DFT results

Calculations on Mg$_{2}$Cd$_{2}$Hg$_{2}$TeS$_{5}$ (C2) (+1.5% uniaxial strain along [010]) with HSE (remark: without LO-TO splitting) yield a highest zone-center phonon frequency of 339 cm⁻¹.
Calculations on In3BAsSb3 (R3m) with AM05 yield a density of states within about 0.2 eV of the Fermi level of 0.083 states/eV per atom.
With PET-OMat-S (machine-learned potential), we obtain for CuZn$_{2}$Ga (P6$_{3}$/mmc) a bulk modulus of 78 GPa.
Calculations on Al$_{4}$AsSb$_{3}$ (P3m1) with GGA-PBEsol yield a formation energy of -0.17 eV per atom.
Calculations on BaAu$_{2}$InSn (I$\bar{4}$m2) with GGA-PBEsol yield an elastic constant C33 of 86.90 GPa, an elastic constant C44 of 30.48 GPa, a Drude plasma energy (mean over directions) of 4.954 eV, a Drude plasma energy (in the basal plane) of 5.478 eV, a Drude plasma energy (along c) of 3.688 eV and a resistivity times mean free path, ρλ (mean over directions) of 14.93 10⁻¹⁶ Ω m².
Calculations on tetragonal BaPbO3 (I4/mcm) (+2% biaxial strain in the (100) plane) with PBE0 (remark: doubtful) yield a theoretical band gap of 1.12 eV.
Measurements on unstrained NbS (P-6m2) find a volume of 15.55 Å³/atom (diffraction). Calculations on niobium(II) sulfide (P$\bar{6}$m2) (+2% biaxial strain in the (10-10) plane) with SevenNet-0 (machine-learned potential) yield a volume of 16.2 Å³ per atom.
With GGA-PBEsol, we obtain for InYSn$_{2}$ (P4/mmm) an elastic constant C33 of 78.30 GPa, an elastic constant C44 of 30.57 GPa, a Poisson's ratio (Hill average) of 0.341, a longitudinal speed of sound in a polycrystal of 3.586 km/s, a transverse speed of sound in a polycrystal of 1.760 km/s and an elastic Debye temperature of 202.2 K.
With v2-sregTM, we obtain for Sn$_{4}$SiGe$_{3}$ (R3m) a density of states within about 0.2 eV of the Fermi level of 0.108 states/eV per atom.
With QSGW, we obtain for Cu$_{2}$CaSiS$_{3}$Se (Cm) a theoretical band gap of 3.24 eV.
With PET-OMAD-S (machine-learned potential), we obtain for AgZnInS$_{3}$ (Cm) a bulk modulus of 65 GPa.
Calculations on Y$_{2}$LuAlS$_{6}$ (R3) (on the lattice of Y2ScAlS6) with GGA-PBEsol (remark: without LO-TO splitting) yield a highest zone-center phonon frequency of 359 cm⁻¹.